Computed values

1. MnGeO2 (space group Cmc21), +2% biaxial strain in the (010) plane, other dimensions held: SCAN+rVV10 largest on-site spin moment 4.394 μB
2. CsVCl3 (cesium trichlorovanadate(II)) (space group P63/mmc): AM05+U+SOC (remark: doubtful) largest on-site spin moment 2.693 μB; vs observed: ordered moment = 1.97 μB (for V, extrapolated to 0 K, by neutron scattering)
3. Ru5RhCo10 (space group C222): optPBE-vdW (remark: doubtful) net magnetization 0.43 μB/atom
4. ZrPtGe (space group Pnma), +0.5% biaxial strain in the (001) plane: LAK D(E) averaged from about 0.4 eV below to about 0.4 eV above EF 0.232 states/eV per atom